Crystal & Space group & Case & Method & Remark & Result & experiment \\
\hline
rutile tin(IV) oxide & - & -1.5% uniaxial strain along [001] & rigid-ion Morse (force field) & - & strain energy per atom 3.019 meV/atom; axial stress under uniaxial loading (tensile positive) -5.423 GPa & - \\
SiGe & R3m & - & PBE0 & - & calculated smallest valence-to-conduction band gap at the same k-point 1.676 eV & - \\
InAlP2 & R3m & - & GFN1-xTB (tight binding) & - & atomic volume 23.9 Å^3/atom & - \\
Li2TiWF12 & R-3m & +1.5% biaxial strain in the (0001) plane & LDA & - & calculated smallest valence-to-conduction band gap at the same k-point 2.635 eV & - \\
brucite-type H2MnO2 & - & - & rev-vdW-DF2 & not the ground state & atomic volume 8.8 Å^3/atom & volume 8.20 Å³/atom (300 K, diffraction) \\
zinc-blende carborundum & - & - & PBEsol & - & elastic constant C44 243.6 GPa; VRH Poisson's ratio 0.171; Vickers hardness H_V from an empirical formula 28.26 GPa; isotropic aggregate V_P 12.10 km/s; speed of sound (shear waves, polycrystal) 7.623 km/s; Debye temperature from elastic constants 1147 K & C44 252 GPa (β (zincblende)), Poisson's ratio 0.16 (beta, ceramic, sintered, about 93% dense), Knoop hardness 2540 kgf/mm² (beta, CVD, 500 g load), longitudinal speed of sound 11.2 km/s (cubic), Debye temperature 1200 K (3C, quoted as acoustic-phonon Debye temperature, approximate); SiC (phase not stated): transverse speed of sound 7.57 km/s (typical polycrystalline ceramic, density 3.16 g/cm3) \\
GeSi2 & I-4m2 & +2% uniaxial strain along [001] & PBEsol & - & atomic volume 21.2 Å^3/atom & - \\
Cu6ZnBi & Pmm2 & -1% biaxial strain in the (010) plane & PBE & - & atomic volume 14.5 Å^3/atom & - \\